First-principles data

We ran MACE-MPA-0+D3(BJ) (machine-learned potential) on C$_{5}$H$_{4}$N$_{2}$O$_{3}$S$_{2}$ (P$\bar{1}$) (at 1 gigapascals) (remark: doubtful: it relaxed to a cell whose proportions differ from the given one's by over 8%) and found that its V/N is 11 A^3/atom. Experimentally, C5H4N2O3S2 (P-1) at ambient pressure has a volume of 11.38 Å³/atom (293 K, diffraction).

When BaCuTe2 (P4/nmm) (+1% biaxial strain in the (001) plane) is calculated with PET-MAD-S 1.6 (machine-learned potential), the V/N is 31 A^3/atom.